Simulation summary

compound & space group & case & method & remark & computed smallest direct gap [eV] & experiment \\
\hline
In2O3 & C2/m & - & DFT-PBE & - & 0.756 & In2O3 (cubic, Ia-3): band gap = 2.8 eV \\
BaMoS4 & I41/a, no. 88 & (001)-oriented surface, slab thickness = 16.2 Å & HSE06@PBE & - & 2.177 & - \\
ordered SnSe1.25S0.75 & Cm, no. 8 & - & PBE+D3(BJ) & - & 0.874 & - \\
theta-Al2O3 & C2/m, no. 12 & (100)-oriented surface, slab thickness = 5.8 Å & DFT-PBE & - & 4.184 & bulk Al2O3 (corundum, R-3c): band gap = 9.1 eV (300 K, normal-incidence specular reflectance) \\
Ge & P43212 & (001) surface, 3.6 Å film, hydrogen-capped & HSE06@PBE & - & 3.538 & - \\
wurtzite Si0.5Ge0.5 & P63mc, no. 186 & (10-10)-oriented surface, 10.1 Å thick hydrogen-passivated film & HSE06@PBE & doubtful: differences from other cells or methods may come from unequal k-meshes, smearings or other settings & 1.469 & - \\
zinc-blende AlP & F-43m, no. 216 & (110)-oriented surface, slab thickness = 11.6 Å & DFT-r2SCAN & - & 1.960 & bulk AlP (F-43m): smallest direct gap = 3.6 eV (298 K, at zone centre) \\
In2S3 & R-3c, no. 167 & (0001)-oriented surface, slab thickness = 5.9 Å & PBE0@PBE & - & 2.998 & bulk In2S3 (β, tetragonal, spinel type, I41/amd): smallest direct gap = 2.03 eV \\
MoSSe & Cm & - & HSE06@PBE & - & 1.886 & - \\
GaAlN2 & P3m1 & - & SCAN & - & 3.472 & - \\
CuPt-ordered InAlP2 & R3m & (11-20) surface, 8.0 Å film & DFT-PBE & - & 1.779 & Al0.5In0.5P (alloy, F-43m): smallest direct gap = 2.61 eV (film, 6e+17 carriers per cm³, p-type cladding layer in laser structure, photoreflectance) \\
Al2BAs3 & P3m1, no. 156 & (11-20)-oriented surface, slab thickness = 7.6 Å & HSE06@PBE & - & 1.560 & - \\
4H-SnS2 & P63mc, no. 186 & - & PBE0@PBE & - & 2.919 & SnS2 (P-3m1): smallest direct gap = 2.88 eV (optical measurement) \\
SrSnMoO6 & P312, no. 149 & (11-20)-oriented surface, slab thickness = 10.7 Å & HSE06@PBE & - & 3.488 & - \\
wolframite-type ZnWO4 & - & (001)-oriented surface, slab thickness = 7.5 Å & HSE06@PBE & - & 4.750 & - \\
Bi2Sb2SeTe5 & C2/m & sheet, 2 layers & DFT-HSE06 & - & 0.682 & - \\
Bi2Te3 & R-3m, no. 166 & two-dimensional (2D) nanosheet, 1 monolayer & HSEsol & - & 1.752 & bulk Bi2Te3 (R-3m): smallest direct gap = 0.18 eV \\
BaSr2O3 & P-3m1, no. 164 & - & DFT-PBEsol & - & 2.620 & - \\
chalcopyrite CdGeAs2 & - & (110)-oriented surface, slab thickness = 4.2 Å & HSE06+D3(BJ) & - & 1.566 & bulk CdGeAs2 (chalcopyrite, I-42d): band gap = 0.53 eV (298 K) \\
ordered W0.5Mo0.5O2 & Cm, no. 8 & two-dimensional (2D) nanosheet, N = 2 layers & HSE06@PBE & - & 2.315 & - \\
zinc-blende GaN & F-43m & (110) surface, 9.6 Å film & DFT-r2SCAN & - & 1.876 & bulk GaN (zincblende, F-43m): band gap = 3.3 eV (0 K) \\
Cs2GeCl6 & Fm-3m & - & GLLB-SC & - & 3.959 & - \\
MgPb3I8 & P2/m, no. 10 & two-dimensional (2D) nanosheet, N = 2 layers & PBE0@PBE & - & 3.954 & - \\
CuI & P3m1, no. 156 & two-dimensional (2D) nanosheet, N = 2 layers & DFT-HSE06 & - & 3.084 & bulk CuI (F-43m): band gap = 2.95 eV \\